Calculated properties

cubic perovskite CsCaCl3 (space group Pm-3m), on the r2SCAN+rVV10 structure
functional: G0W0@r²SCAN
computed minimum direct energy gap: 8.75 eV

BiSeI (space group Pnma), on the r2SCAN+rVV10 structure
functional: G0W0@r²SCAN
computed minimum direct energy gap: 2.39 eV
measured: BiSeI (Pnma): smallest direct gap 1.39 eV (film, room-temperature photoluminescence peak)

BaSnS2 (space group P21/c), on the r2SCAN+rVV10 structure
functional: CAM-B3LYP
computed minimum direct energy gap: 5.13 eV
measured: band gap 2.4 eV (monoclinic)

Rb2CuVS4 (space group Fddd)
functional: rVV10
computed minimum direct energy gap: 1.47 eV

monoclinic GeP (space group C2/m), on the r2SCAN+rVV10 structure
functional: r²SCANh
computed minimum direct energy gap: 1.41 eV
measured: band gap 0.9 eV

orthorhombic Ta3N5, on the r2SCAN structure
functional: G0W0@r²SCAN, plus r²SCAN's shift by spin-orbit coupling
computed minimum direct energy gap: 2.45 eV

pyrophanite (MnTiO3) (space group R-3)
functional: B3LYP
computed minimum direct energy gap: 3.91 eV

Hg3AsS4Cl (space group P63mc), on the r2SCAN structure
functional: G0W0@r²SCAN
computed minimum direct energy gap: 3.11 eV